Calculated properties

Task: estimate the LDA (VWN) result for RuNiAgAl₂ (I4mm, No. 107) (+1.5% biaxial strain parallel to (001)).
Answer: theoretical band gap 0.00 eV

Q: What does r2SCANh give for FrScTe₂ (P6₃/mmc, No. 194)?
A: The theoretical band gap is 1.72 eV.

Q: What does vdW-DF-cx give for Li₃Lu₃Zn₂Ag (P6̄2m, No. 189)?
A: The theoretical band gap is 0.00 eV.

Q: What does hybrid DFT (HSE06) give for RbMg₄P₂Bi (R3̄m, No. 166)?
A: The theoretical band gap is 1.50 eV.

Q: What does hybrid DFT (HSE06) give for PtZn2Si (P63/mmc)?
A: The theoretical band gap is 0.00 eV.

Q: What does DFT-LDA give for RuCo₂Si₃ (P4/mmm, No. 123)?
A: The theoretical band gap is 0.00 eV.

Q: What does DFT-LDA give for SrIn2O4 (P21/m)?
A: The theoretical band gap is 2.03 eV.
As measured, SrIn2O4 (tunnel structure, Pnma) has a band gap of 3.6 eV.

Task: estimate the MN15-L result for Nb2TiSnS8 (P-1).
Answer: theoretical band gap 0.00 eV

Q: What does evGW0@r2SCAN give for AlSb (P4₂/mnm, No. 136) (cell parameters taken from GaSb)?
A: The theoretical band gap is 1.52 eV.
In the lab, unstrained AlSb (phase not stated) shows a band gap of 1.6 eV (indirect, conduction minimum near X).

Task: estimate the HSEsol+SOC result for Sc₃N₂ (P3̄m1, No. 164).
Answer: theoretical band gap 0.00 eV

Q: What does HSEsol give for MgLuCuP₂ (P3m1, No. 156)?
A: The theoretical band gap is 0.57 eV.

Q: What does hybrid DFT (HSE06) give for SrLi₂GeS₂Se₂ (C2, No. 5) (+2% biaxial strain parallel to (001))?
A: The theoretical band gap is 2.61 eV.

Q: What does HISS give for Pb5Si3 (Amm2)?
A: The theoretical band gap is 0.00 eV.

Task: estimate the HSE03 result for spinel CdIn2O4 (Fd-3m) (+2% biaxial strain in the (110) plane, other dimensions held).
Answer: theoretical band gap 2.07 eV

Task: estimate the WC result for Cu₂ZnZrSe₄ (I4̄2m, No. 121) (under +4.5% shear between [001] and [100]).
Answer: theoretical band gap 0.78 eV

Q: What does HSEsol give for MnRh (Pm3̄m, No. 221) (+2.4% biaxial strain parallel to (110))?
A: The theoretical band gap is 0.00 eV.

Task: estimate the hybrid DFT (HSE06) result for CdZnHg₄Se₄Te₂ (Cm, No. 8) (P = 4 GPa).
Answer: theoretical band gap 0.61 eV

Task: estimate the MS1 result for BeCd₃Te₃S (Cm, No. 8).
Answer: theoretical band gap 1.34 eV

Task: estimate the HSE12s result for Y₄Ru₃In (P4/mmm, No. 123).
Answer: theoretical band gap 0.00 eV

Task: estimate the hybrid DFT (HSE06) result for AlFeB₂O₆ (R3̄, No. 148) (remark: not the ground state).
Answer: theoretical band gap 3.72 eV

Task: estimate the hybrid DFT (HSE06) result for ZnHg3SSeTe2 (Cm).
Answer: theoretical band gap 0.40 eV

Q: What does optB88-vdW give for TiGeO4 (I-4m2) (-1.2% biaxial strain in the (110) plane)?
A: The theoretical band gap is 2.44 eV.

Q: What does HSE06+D3(BJ) give for 1T-TiS₂ (ε_[112̄0] = +2%, uniaxial)?
A: The theoretical band gap is 0.37 eV.
In experiments on unstrained TiS2 (C6, P-3m1), the optical gap is 0.7 eV (298 K, Ti1+xS2, x near 0).

Q: What does PBE0 give for Ga₂Al₃N₅ (I4/mmm, No. 139) (P = 4 GPa)?
A: The theoretical band gap is 4.24 eV.
In the lab, Ga2Al3N5 (alloy, P63mc) shows a band gap of 5.0 eV (film, 10 K, band-edge photoluminescence peak).

Q: What does HISS give for Ca₂Si₃GeO₁₀ (P1̄, No. 2)?
A: The theoretical band gap is 7.41 eV.

Q: What does evGW0@PBEsol give for wurtzite BeO (P63mc)?
A: The theoretical band gap is 10.71 eV.
Experiment gives BeO (P63mc) a band gap of 10.59 eV (ground-state structure, not zinc-blende; at Γ).

Q: What does AM05 give for Zr₂NbAuN (P4/mmm, No. 123)?
A: The theoretical band gap is 0.00 eV.

Task: estimate the HSEsol result for Sc₆Ga₂N (Fm3̄m, No. 225).
Answer: theoretical band gap 0.00 eV

Q: What does DFT-LDA give for Al₅P₄Sb (Imm2, No. 44)?
A: The theoretical band gap is 0.47 eV.

Q: What does DFT (PBEsol) give for Cu₂GaAl (C2/m, No. 12)?
A: The theoretical band gap is 0.00 eV.

Task: estimate the BLYP+U result for SrHfV₂O₈ (C2/m, No. 12) (ε_[001] = +0.75%, uniaxial).
Answer: theoretical band gap 3.36 eV

Q: What does HSE06+D3(BJ) give for 1T-TiTe2 (P-3m1) (on the lattice of TaTe2)?
A: The theoretical band gap is 0.00 eV.
In experiments on unstrained TiTe2 (P-3m1), the band gap is 0 eV (metallic, no gap).